Computed values

Calculations on monoclinic AgMgHBr2 (P2/m) with PBE+U (remark: doubtful) yield an effective mass of electrons of 0.42 m_0. Calculations on TaNbV2O10 (Pm) with HSEsol yield a calculated bandgap of 1.80 eV. Calculations on rhombohedral magnesium hafnate (R3c) with PBE yield a cell volume per atom of 11.6 Å³ per atom. Calculations on rhombohedral Hg5S3SeTe (R3m) with Stillinger-Weber (force field) yield a cell volume per atom of 27.2 Å³ per atom. With optB88-vdW, we obtain for monoclinic molybdenum diarsenide (C2/m) (starting from the C2 structure) a calculated bandgap of 0.00 eV. Experiment gives it a band gap of 0 eV (a metal, no gap). Calculations on LiTiC2O6 (R32) with PBE yield a ΔH_f of -1.84 eV atom⁻¹. Calculations on orthorhombic Sn2GeSi5 (Cmm2) with r2SCAN yield an effective mass of electrons of 0.32 m_0. With PBE, we obtain for rhombohedral MgZn4S5 (R3m) an effective mass of electrons of 0.18 m_0. With rev-vdW-DF2, we obtain for hexagonal TaWSe4 (P-6m2) (-1.5% strain applied along the [11-20] axis) a density of states N(E) averaged over approximately E_F ± 0.2 eV of 0.418 states/eV per atom. With PBE, we obtain for monoclinic NbCr2ZrP4 (Pm) (P = 6 GPa) a lattice parameter a of 5.819 Å, a b-axis length of 3.447 Å, a c-axis length of 6.356 Å, a ρ of 5.626 g/cm3, a nearest-neighbor distance averaged over all atoms of 2.414 Å and an avg. NN distance at the Zr site (6 neighbors) of 2.568 Å. With PBEsol, we obtain for Zn6SeS2Te3 (P31m) (+1.6% biaxial strain in the (0001) plane) a cell volume per atom of 24.5 Å³ per atom. Calculations on hcp Hf (P63/mmc) with PBEsol yield a density of states N(E) averaged over approximately E_F ± 0.2 eV of 0.795 states/eV per atom and an average band velocity magnitude at E_F of 3.969 10⁵ m/s. With r2SCAN, we obtain for MgPt (P213) a ΔH_f of -0.77 eV atom⁻¹. Measurements on MgPt (P213) find a formation enthalpy of -157 kJ/mol (give or take 0.022, at 298 K, by solution calorimetry). Calculations on cubic Laves phase NaAu2 (P = 5 GPa) with PBEsol yield a cell volume per atom of 19.1 Å³ per atom. Experimentally, NaAu2 (Fd-3m) at ambient pressure has a volume of 20.16 Å³/atom (diffraction). Calculations on trigonal V6PN2 (P-31m) (P-31m ordering, 33% unlike pairs) with LDA yield a density of states N(E) averaged over approximately E_F ± 0.4 eV of 0.782 states/eV per atom and an energy relative to the P312 ordering of -23.25 meV/atom. With LAK, we obtain for rhombohedral NaLa2FeO6 (R-3) ((11-20) in-plane biaxial strain of +2%) a net spin moment of 0.30 μB per atom.